DFT results

Task: estimate the r2SCAN result for the tin germanide SnGe [Pmna] ((001) biaxial strain, ε = +0.5%).
Answer: average volume per atom 28.8 Å³ per atom

Task: estimate the LDA result for the zirconium titanium nitride Zr2Ti3N5 [C2/m] ((001) biaxial strain, ε = -1.5%).
Answer: average volume per atom 9.9 Å³ per atom

In the lab, MgSiO3 (Pbca) shows a volume of 10.42 Å³/atom (diffraction).
Task: estimate the PET-OMat-S (machine-learned potential) result for HT-clinoenstatite MgSiO3.
Answer: average volume per atom 10.5 Å³ per atom

Q: What does r2SCAN give for Sn2PbSeTe2 [P3m1]?
A: The average volume per atom is 31.4 Å³ per atom.

In the lab, unstrained HfO2 (P21/c) shows a volume of 11.53 Å³/atom (diffraction).
Q: What does PBE give for monoclinic HfO2 [P21/c] (-1% biaxial strain in the (001) plane)?
A: The average volume per atom is 11.5 Å³ per atom.

Task: estimate the Tersoff (force field) result for GeSi2 [I-4m2].
Answer: average volume per atom 20.8 Å³ per atom

Experiment gives CsF (Fm-3m) a volume of 27.11 Å³/atom (diffraction).
Task: estimate the LDA result for rock-salt CsF [Fm-3m].
Answer: average volume per atom 24.5 Å³ per atom

Task: estimate the PBE result for Ni3PdGeSi3 [Pm].
Answer: average volume per atom 13.4 Å³ per atom

Task: estimate the PBEsol result for Zn2STe [R3m].
Answer: average volume per atom 23.5 Å³ per atom

Q: What does r2SCAN give for the tin indium telluride SnIn2Te4 [I-4m2]?
A: The average volume per atom is 32.3 Å³ per atom.

In experiments on unstrained ZrO2 (P21/c), the volume is 11.74 Å³/atom (diffraction).
Q: What does PBE give for anatase-type ZrO2 [I41/amd] (+1% uniaxial strain along [001])?
A: The average volume per atom is 14.7 Å³ per atom.

Q: What does PET-OMat-S+D3(BJ) (machine-learned potential) give for Sc3Y2Al3N8 [Cm] (-0.8% biaxial strain in the (010) plane)?
A: The average volume per atom is 11.1 Å³ per atom.

Measurements on Ti (P63/mmc) at ambient pressure find a volume of 17.66 Å³/atom (diffraction).
Q: What does PBEsol give for omega-Ti (at 2 GPa)?
A: The average volume per atom is 16.2 Å³ per atom.

Task: estimate the PET-OMat-S (machine-learned potential) result for NbW2Mo [P4mm].
Answer: average volume per atom 16.5 Å³ per atom

Task: estimate the PBEsol result for Fe2CoNi [P-6m2].
Answer: average volume per atom 10.6 Å³ per atom

In experiments on Pt3Ag (Pm-3m), the volume is 14.83 Å³/atom (diffraction).
Q: What does MACE-MPA-0 (machine-learned potential) give for the Pt-Ag compound Pt3Ag [Cmmm]?
A: The average volume per atom is 15.9 Å³ per atom.